Crystal, Space group, Case, Functional, V/N [Å3/atom], experiment
Al4Sb3As, R-3m, -, vdW-DF3-opt2, 22.3, -
indium tin antimonide InSnSb, P6_3mc, -, WC, 29.5, -
CdO, Fm-3m, -, DFT (LDA), 12.6, volume 12.94 Å³/atom (diffraction)
lead cadmium tin sulfide Pb2CdSn3S6, C2/m, -, DFT (LDA), 23.5, -
Ta-W-Co compound TaWCo6, P4/mmm, -, DFT-r2SCAN, 11.5, -
1T-TiSe2, -, +2.4% uniaxial strain along [11-20], r2SCAN+D3(BJ), 22.0, unstrained TiSe2 (P-3m1): volume 21.80 Å³/atom (diffraction)
In-Ga-Bi compound In3GaBi4, I-42m, -, DFT-r2SCAN, 36.8, -
Si2GeSn, R3m, +2.4% biaxial strain in the (0001) plane, DFT-PBEsol, 24.8, -
scandium zinc indium oxide ScZn3InO6, R3m, at 8 GPa, MACE-MPA-0 (machine-learned potential), 12.2, -
indium gallium vanadium oxide InGaV2O8, C2/m, -, DFT-PBEsol, 12.5, -
A15 Nb3Si, -, -, r2SCAN+rVV10, 16.5, Nb3Si (Pm-3m): volume 18.79 Å³/atom (diffraction)
InAl5As3P3, P3m1, -, DFT-PBEsol, 22.4, -